Simulation summary

- Ba-Mg-Cu compound BaMg2Cu2 [I4/mmm, No. 139], +1.5% uniaxial strain along [001]: SG4 volume 22.9 A^3/atom
- Ba-Ag-Al compound BaAg2Al [R-3m, No. 166]: HSE06 volume 27.4 A^3/atom
- Hf3Zn [P4/mmm]: PET-OMat-S (machine-learned potential) volume 20.4 A^3/atom
- CsRbTeF6 [P3]: r2SCAN+SOC volume 18.8 A^3/atom
- Ba-Mg-Au compound BaMg2Au [Cmcm, No. 63]: HSE06 volume 28.7 A^3/atom
- fluorite-type CoSi2 [Fm-3m], +1% biaxial strain in the (110) plane: LDA volume 12.4 A^3/atom; vs expt.: unstrained CoSi2 (Fm-3m): volume = 12.87 Å³/atom (diffraction)
- cadmium tin arsenide CdSnAs2 [P-4m2, No. 115]: LAK volume 30.0 A^3/atom
- Cr-Mo-Ru compound CrMo3Ru2 [R-3m, No. 166]: AM05 volume 14.3 A^3/atom
- PbSiTe3 [P-31m, No. 162]: BEEF-vdW volume 34.9 A^3/atom
- Rb3K3OTe2 [Fmm2]: r2SCAN+D3(BJ)-ATM volume 34.8 A^3/atom
- Hf2SiGe3N8 [C2/m, No. 12]: PBEsol volume 10.9 A^3/atom
- Co-Ni-Ga compound CoNi2Ga [P4/mmm, No. 123], -1% uniaxial strain along [001]: OFR2 volume 11.1 A^3/atom
- lithium calcium silver chloride LiCa2AgCl6 [R3, No. 146]: r2SCAN volume 24.6 A^3/atom
- hcp Ar [P6_3/mmc, No. 194], at 8 GPa: PET-OMat-S+D3(BJ) (machine-learned potential) volume 27.5 A^3/atom
- strontium beryllium arsenide Sr2BeAs2 [Cmc2_1, No. 36]: vdW-DF3-opt1 volume 25.8 A^3/atom
- Si2Se3O [C2]: PBEsol volume 23.2 A^3/atom
- zirconium sulfide ZrS2 [R-3m, No. 166]: r2SCAN+rVV10 volume 23.4 A^3/atom
- scheelite-type BaMoO4: vdW-DF3-opt1 volume 16.3 A^3/atom; vs expt.: volume = 16.67 Å³/atom (298 K, diffraction)
- HfZrTi8Mn2 [P-1]: PBEsol volume 16.2 A^3/atom
- CdGaSbS [R3m, No. 160]: PBEsol (remark: doubtful: it relaxed to a cell whose proportions differ from the given one's by over 8%) volume 26.6 A^3/atom
- LiCo2Si [Fm-3m]: SCAN volume 9.8 A^3/atom
- TaNbAsP [Pc, No. 7], +0.5% biaxial strain in the (010) plane: SevenNet-l3i5 (machine-learned potential) volume 17.0 A^3/atom
- potassium silver fluoride KAgF6 [R-3m, No. 166], at 1.5 GPa: PBEsol volume 14.1 A^3/atom
- Fe-Ni compound FeNi7 [Fm-3m, No. 225]: PBEsol volume 10.5 A^3/atom
- HfPtSSe3 [P3m1]: optB88-vdW volume 23.3 A^3/atom
- cesium bromide CsBr3 [R-3m, No. 166]: LDA volume 33.1 A^3/atom
- platinum phosphide Pt3P2 [P-4m2, No. 115]: HSEsol volume 15.1 A^3/atom
- In4GaAsSb4 [Imm2, No. 44], +1.2% biaxial strain in the (001) plane: optPBE-vdW volume 34.6 A^3/atom
- Ti-Rh compound Ti2Rh [I4/mmm, No. 139], -0.5% biaxial strain in the (100) plane: PET-MAD-S 1.6 (machine-learned potential) volume 15.2 A^3/atom
- Ga2Al2P3Sb [C2, No. 5], at 1.5 GPa: PBEsol volume 21.7 A^3/atom
- Au-Zn compound AuZn [Pmma, No. 51]: CHGNet 0.3.0 (machine-learned potential) volume 16.3 A^3/atom; vs expt.: AuZn (Pm-3m): volume = 16.23 Å³/atom (diffraction)
- Ru-Ir compound RuIr3 [Cmmm, No. 65]: PBEsol volume 13.9 A^3/atom